Benchmark for L12 Ag3In

Lattice constant a: calculated: LDA 4.085 Å | experiment: 4.144 Å (diffraction)
Volume: calculated: LDA 17.11 Å³/atom; PBE 18.93 Å³/atom; r2SCAN 18.4 Å³/atom; SevenNet-l3i5 (machine-learned potential) 19.09 Å³/atom | experiment: 17.79 Å³/atom (diffraction)